Simulation summary

GGA-PBEsol predicts that V3Mn3Sn2 (space group P-6m2, #187) (+1.6% isotropic strain within the (0001) plane) has a calculated band-gap energy of 0.00 eV.

In the lab, GaAl2N3 (alloy, P63mc) shows a band gap of 4.87 eV (film, optical transmittance and reflectance). HSE06@PBE predicts that GaAl2N3 (space group P3m1, #156) (+3% shear deformation between [11-20] and [1-100]) has a calculated band-gap energy of 4.19 eV.

Experimentally, Mg0.5Zn0.5O (alloy) has a band gap of 4.5 eV (film, metastable solid solution). HSE06@PBE predicts that MgZnO2 (space group R-3m) (+2.4% biaxial strain in the (0001) plane) has a calculated band-gap energy of 4.22 eV.

HSE06 hybrid DFT gives CsRbAgAuCl6 (space group F-43m, #216) a calculated band-gap energy of 0.00 eV.